Simulation summary

We ran LDA on scheelite-type YVO4 (space group I41/a) (-2% uniaxial strain along [001]) and found that its energy relative to the unstrained structure is 2.647 meV atom⁻¹ and its σ (uniaxial, tension positive) is -3.798 GPa.
When HfSSe (space group Pnma) is calculated with LDA, the atomic volume is 20.1 A^3/atom.
When Y2LuAlO6 (space group R-3, rhombohedral) ((10-10) biaxial strain, ε = -2%) is calculated with r2SCAN, the static ε_r is 19.6.
We ran r2SCAN on Cr2FeAl (space group Pmmm, orthorhombic) ((001) biaxial strain, ε = +2.4%) (remark: without LO-TO splitting) and found that its highest-frequency Γ mode without LO–TO splitting is 387 1/cm.
We ran SCAN+rVV10 on Cd2Zn4Se4STe (space group P1, triclinic) and found that its m_h* (harmonic average over directions) is 0.294 mₑ.
We ran HSE06 on CuAgGeS2Te (space group Cm, monoclinic) ((010) biaxial strain, ε = +3%) and found that its calculated band gap is 1.10 eV.
When Cu3Sn (space group P63/mmc, hexagonal) is calculated with PBEsol, the ΔE_f is -0.02 eV atom⁻¹. Experimentally, Cu3Sn (ε) has a formation enthalpy of -31 kJ/mol (298 K).
When A15 V3Si (space group Pm-3n) (+1.6% uniaxial strain along [111]) is calculated with r2SCAN, the atomic volume is 12.9 A^3/atom. When unstrained V3Si (Pm-3n) is measured, the volume is 13.30 Å³/atom (diffraction).
When InSe (space group C2/m, monoclinic) ((100) biaxial strain, ε = +0.75%) is calculated with r²SCAN+D3(BJ) (remark: doubtful: it relaxed to a cell whose proportions differ from the given one's by over 8%), the lowest zone-centre optic mode frequency (negative when imaginary) is 62.67 1/cm.
We ran DD-r²SCANH on SnSi2O6 (space group C2) and found that its calculated band gap is 7.66 eV.
When Nb2Fe (space group P-3m1, trigonal) is calculated with HSE06, the elastic stiffness constant C44 is 123.3 GPa, the Poisson's ratio (Voigt–Reuss–Hill average) is 0.293, the longitudinal wave velocity of the polycrystalline aggregate is 6.235 km s⁻¹, the S-wave velocity of the polycrystalline material is 3.374 km s⁻¹ and the Debye temperature derived from elastic moduli is 452.6 K.
When Sr8CoIrAu2 (space group I4/mmm, tetragonal) is calculated with SevenNet-0 (machine-learned potential), the S-wave velocity of the polycrystalline material is 1.363 km s⁻¹ and the Debye temperature derived from elastic moduli is 137.9 K.
When MoSi2-type Au2Al (space group I4/mmm) (-0.8% uniaxial strain along [110]) is calculated with EAM (force field) (remark: without LO-TO splitting), the highest-frequency Γ mode without LO–TO splitting is 223 1/cm.
When RuCu3Al2 (space group Cmmm, orthorhombic) (fixed NiCu3Al2 cell) is calculated with SevenNet-0 (machine-learned potential), the lowest zone-centre optic mode frequency (negative when imaginary) is 130.5 1/cm.
We ran PET-OMat-S (machine-learned potential) on Ta4CuGa (space group I422, tetragonal) and found that its G_Hill is 92.21 GPa, its Young's modulus (Voigt–Reuss–Hill average) is 237.9 GPa, its elastic stiffness constant C11 is 300.5 GPa, its elastic stiffness constant C12 is 155.1 GPa, its elastic stiffness constant C13 is 122.6 GPa and its elastic stiffness constant C33 is 297.5 GPa.
When MnCuFe2Pt2Ni6 (space group I4mm, tetragonal) is calculated with r2SCAN, the total magnetic moment per atom is 1.24 μB/atom.
We ran LDA on B2 PdAl ((001) biaxial strain, ε = +1.2%) and found that its density of states within about 0.2 eV of the Fermi energy is 0.313 states/eV per atom and its average band velocity magnitude at E_F is 10.46 10⁵ m/s.
We ran LDA on Zr2As2TeSe (space group Imm2, orthorhombic) and found that its atomic volume is 20.7 A^3/atom.
We ran PBEsol on CaMg3Se4 (space group Cm, monoclinic) and found that its static ε_r is 7.4.
We ran PBEsol on TiVMo2O6 (space group R3, rhombohedral) ((0001) biaxial strain, ε = +2.4%) (remark: doubtful: it relaxed to a cell whose proportions differ from the given one's by over 8%) and found that its total magnetic moment per atom is 0.10 μB/atom.
When HfTeH2 (space group R-3m, rhombohedral) is calculated with r²SCAN+rVV10 (remark: without LO-TO splitting), the highest-frequency Γ mode without LO–TO splitting is 1290 1/cm.
We ran HSE12 on L12 TiIr3 (space group Pm-3m, cubic) (2 GPa) and found that its density of states within about 0.2 eV of the Fermi energy is 0.413 states/eV per atom and its average band velocity magnitude at E_F is 6.344 10⁵ m/s.
We ran r2SCAN on Cs2InBiCl6 (space group Fm-3m) (remark: without LO-TO splitting) and found that its highest-frequency Γ mode without LO–TO splitting is 246 1/cm.
We ran r2SCAN on Ti6O (space group P-31m, trigonal) and found that its density of states within about 0.2 eV of the Fermi energy is 0.688 states/eV per atom.
When GaAl2N2P (space group Cm, monoclinic) ((100) biaxial strain, ε = -1.2%) is calculated with MS0, the energy relative to the unstrained structure is 3.743 meV atom⁻¹ and the mean biaxial stress (tension positive) is -3.579 GPa.
When MoSSe (space group Pnma, orthorhombic) (fixed ZrSSe cell) is calculated with PBEsol, the calculated band gap is 0.00 eV. In the lab, MoSSe (Janus 1H monolayer, P3m1) shows an optical gap of 1.75 eV (monolayer, 77 K, photoluminescence).
We ran rVV10 on Sb2Se3S (space group Cm, monoclinic) and found that its ΔE_f is -0.22 eV atom⁻¹.
We ran PBEsol on MgY2ScN (space group P4/mmm, tetragonal) and found that its atomic volume is 20.9 A^3/atom.
We ran r2SCAN on ZrHfGe2Sb2 (space group P4mm, tetragonal) (fixed ZrNbGe2Sb2 cell) (remark: doubtful) and found that its Drude plasma energy ħω_p along the c axis is 2.487 eV and its out-of-plane (c-axis) ρλ product is 59.02 10⁻¹⁶ Ω m².
When LuAl2N3 (space group Imm2, orthorhombic) is calculated with r2SCAN, the m_h* (harmonic average over directions) is 1.579 mₑ.
We ran r2SCAN on CaB2HfO6 (space group R-3c) (-1.2% biaxial strain in the (0001) plane) (remark: without LO-TO splitting) and found that its highest-frequency Γ mode without LO–TO splitting is 1267 1/cm.
We ran CHGNet 0.3.0 (machine-learned potential) on MgIn2SnAs4 (space group I-42m, tetragonal) ((001) biaxial strain, ε = +1.5%) (remark: without LO-TO splitting) and found that its highest-frequency Γ mode without LO–TO splitting is 206 1/cm.